Calculated properties

Task: estimate the HSE03 result for Ti3Ru3C4 (space group P3m1).
Answer: volume 12 Å³/atom

Q: What does GLLB-SC give for NaLiZnTe2 (space group P3m1) (+3% biaxial strain in the (0001) plane, other dimensions held)?
A: The theoretical band gap is 1.5 eV.

Q: What does HSE12s give for EuMg5 (space group C2/m)?
A: The net moment is 1.2 μB/atom.

Task: estimate the r²SCAN result for MgCu2TiTe4 (space group I-42m).
Answer: elastic constant C33 65.40 GPa, elastic constant C44 15.69 GPa, Poisson's ratio (Hill average) 0.374, longitudinal speed of sound in a polycrystal 3.680 km/s, transverse speed of sound in a polycrystal 1.652 km/s and elastic Debye temperature 181.1 K

Q: What does GGA-PBEsol give for Ti3Fe4In (space group P4/mmm)?
A: The volume is 13 Å³/atom.

Task: estimate the SevenNet-0 (machine-learned potential) result for Y2WMoGe2C (space group Cm).
Answer: bulk modulus 113 GPa

Task: estimate the LDA result for R-Nb2O5 (+1.5% biaxial strain in the (100) plane, other dimensions held).
Answer: hole mass (harmonic mean over directions) 1.959 m_e

Task: estimate the HSE result for Be3Zn4S5Se2 (space group R3m).
Answer: theoretical band gap 3.9 eV

Task: estimate the GGA-PBEsol result for In3BN4 (space group Imm2).
Answer: volume 13 Å³/atom

Q: What does GGA-PBEsol give for Al7AsSb6 (space group I-4m2)?
A: The energy of formation is -0.1 eV/atom.

Q: What does WC give for Pb2FeTaO6 (space group P4/mmm) (remark: not the ground state)?
A: The energy of formation is -1.8 eV/atom.

Measurements on Kr (fcc, Fm-3m) find an exciton binding energy of 1.53 eV (Wannier series Rydberg, fitted for n >= 2). Measurements on Kr (solid, Fm-3m) find a refractive index of 1.346 (at 546.1 nm, solid at the triple point).
Q: What does G0W0+BSE give for Kr (space group Im-3m)?
A: The binding energy of the lowest direct exciton is 2.054 eV, the energy of the lowest bright exciton is 9.749 eV, the onset of strong absorption (10 per μm) is 9.502 eV, the reflectance at 589 nm is 2.443 %, the refractive index at 589 nm is 1.371 and the refractive index at 193 nm is 1.467.

Q: What does HSE give for Nb4Cu3 (space group P6/mmm)?
A: The bulk modulus is 174 GPa.

Task: estimate the LAK result for VW2Si6 (space group Immm).
Answer: density of states within about 0.2 eV of the Fermi level 0.278 states/eV per atom

Task: estimate the GGA-PBEsol result for Hf4WMn5 (space group P4/mmm).
Answer: bulk modulus 194 GPa

Q: What does HSE give for AgAu5Cu (space group Imm2)?
A: The density of states within about 0.2 eV of the Fermi level is 0.222 states/eV per atom.

Task: estimate the PET-OMAD-S (machine-learned potential) result for Sc2SnN3 (space group P-3m1).
Answer: elastic constant C44 112.7 GPa, Poisson's ratio (Hill average) 0.224, longitudinal speed of sound in a polycrystal 7.556 km/s, transverse speed of sound in a polycrystal 4.506 km/s and elastic Debye temperature 656.0 K

Experiment gives unstrained PtMn (P4/mmm) a band gap of 0 eV (metallic, no gap).
Q: What does HSE give for PtMn (space group P4/mmm) (+3% biaxial strain in the (100) plane)?
A: The theoretical band gap is 0.0 eV.

Task: estimate the MACE-MPA-0 (machine-learned potential) result for TiFe4In (space group F-43m).
Answer: shear modulus (Hill average) 71.87 GPa, Young's modulus (Hill average) 185.1 GPa, elastic constant C11 227.9 GPa, elastic constant C12 103.7 GPa, elastic constant C44 79.23 GPa and Poisson's ratio (Hill average) 0.287

Q: What does rVV10 give for C6H14P4O4Te2 (space group P-1) (+1.2% biaxial strain in the (001) plane)?
A: The longest distance from Te to its first shell of neighbours is 2.050 Å and the strain normal to the (001) plane is -0.807 %.

Task: estimate the r²SCAN+D3(BJ) result for La2PbI2 (space group R-3m) (-0.5% biaxial strain in the (001) plane).
Answer: theoretical smallest direct gap 0.630 eV

When C12H12S4 (P21/c) is measured, the volume is 10.66 Å³/atom (296 K, diffraction).
Task: estimate the rVV10 result for C12H12S4 (space group P21/c).
Answer: volume 10 Å³/atom

Task: estimate the MACE-MPA-0 (machine-learned potential) result for BiNi2GaO6 (space group R3).
Answer: elastic constant C44 75.54 GPa, Poisson's ratio (Hill average) 0.309, longitudinal speed of sound in a polycrystal 6.176 km/s, transverse speed of sound in a polycrystal 3.247 km/s and elastic Debye temperature 482.8 K

Q: What does r²SCAN give for Cu2HgSnS4 (space group I-42m) (at 2 GPa)?
A: The onset of strong absorption (10 per μm) is 1.490 eV, the reflectance at 589 nm is 27.14 %, the refractive index at 589 nm is 2.822, the extinction coefficient at 589 nm is 0.940, the refractive index at 193 nm is 2.219 and the extinction coefficient at 193 nm is 1.577.

Task: estimate the GGA-PBEsol result for langasite-type Sr3Fe3Si2NbO14 (spins 120° order).
Answer: theoretical smallest direct gap 1.262 eV

Task: estimate the r²SCAN result for Y2WMoSi2C (space group Cm) (-2% uniaxial strain along [001]).
Answer: density of states within about 0.2 eV of the Fermi level 0.244 states/eV per atom, energy relative to the unstrained cell 3.829 meV/atom and uniaxial stress, positive in tension -3.411 GPa

Task: estimate the GGA-PBEsol result for SrCaFeN2 (space group C2/m) (remark: not the ground state).
Answer: volume 17 Å³/atom

Q: What does r²SCAN+D3(BJ) give for C4H5F2NO2 (space group P21/c) (at 1.5 GPa)?
A: The longest distance from C to its first shell of neighbours is 1.503 Å and the change in volume is -7.446 %.

Q: What does PBEsol+D3(BJ) give for SbCl5 (space group P63/mmc) (at 1 GPa) (remark: doubtful)?
A: The hole mass (harmonic mean over directions) is 3.746 m_e.

In the lab, KTmS2 (R-3m) shows a volume of 24.92 Å³/atom (293 K, diffraction).
Q: What does GGA-PBEsol give for KTmS2 (space group R-3m)?
A: The volume is 25 Å³/atom.

As measured, N2 (solid) at ambient pressure has a refractive index of 1.22 (4 K).
Q: What does r²SCAN+D3(BJ) give for N (space group C2221) (at 1.5 GPa)?
A: The onset of strong absorption (10 per μm) is 8.185 eV, the reflectance at 589 nm is 3.916 %, the refractive index at 589 nm is 1.494, the extinction coefficient at 589 nm is 0.000, the refractive index at 193 nm is 1.665 and the extinction coefficient at 193 nm is 0.000.

Task: estimate the GGA-PBEsol result for Na2Li2MgZnTe4 (space group Cm) (+3.6% uniaxial strain along [010], other dimensions held).
Answer: mean electron mass 0.15 m_e